First-principles data

Cs3SbAsCl9 [P3m1]; HSE06@PBE; computed electronic band gap: 3.3 eV
Cs2SiF6 (cesium fluorosilicate) [No. 225], ε = +2% along [111], all other strain components zero; HSE06; computed electronic band gap: 9.3 eV
orthorhombic tridymite (silica) [No. 20], (001) in-plane biaxial strain of +2%; PBE+D3(BJ); computed electronic band gap: 5.9 eV [experiment: unstrained SiO2 (quartz, P3121): band gap = 9.0 eV (approximate)]
Rb4SrSe2F2 [No. 123]; PBE+D3(BJ); computed electronic band gap: 1.1 eV
Ga2O3 (gallium(III) oxide) [No. 206]; HSE06@PBE; computed electronic band gap: 4.1 eV [experiment: Ga2O3 (C2/m): band gap = 4.9 eV (bulk)]
InGaZnO4 [R3m]; WC; computed electronic band gap: 1.1 eV [experiment: InGaZnO4 (R-3m): band gap = 3.5 eV (single crystal)]
CuAuTe [Cmcm]; r²SCAN; computed electronic band gap: 0.0 eV
Ga4TeSeS2 [P3m1], +0.8% biaxial strain in the (0001) plane; PBE+D3(BJ); computed electronic band gap: 0.4 eV
CuFeTa2O7 [No. 5], same cell size and shape as CuFeV2O7; GGA-PBEsol; computed electronic band gap: 0.0 eV
BiSbS3, sheet; LDA; computed electronic band gap: 0.7 eV
Sc3Al2N5 [No. 166], -0.5% uniaxial strain parallel to [0001]; GGA-PBEsol; computed electronic band gap: 0.2 eV
chalcopyrite zinc tin antimonide, under 1 GPa; r2SCANh; computed electronic band gap: 0.7 eV [experiment: ZnSnSb2 (I-42d) at ambient pressure: band gap = 0.4 eV]
Al2PAs [R3m], +3.6% shear strain between [0001] and [1-100]; HSE06@PBE; computed electronic band gap: 1.9 eV
Rb2SeCl3I3 [No. 160], under 4 GPa; HSE06; computed electronic band gap: 1.6 eV
NbOCl3 (niobium oxytrichloride) [No. 136], under 1.5 GPa; HSE06@PBE; computed electronic band gap: 3.9 eV
Hf2Ta3C5 [No. 166], -0.5% uniaxial strain parallel to [1-100]; revTPSS; computed electronic band gap: 0.0 eV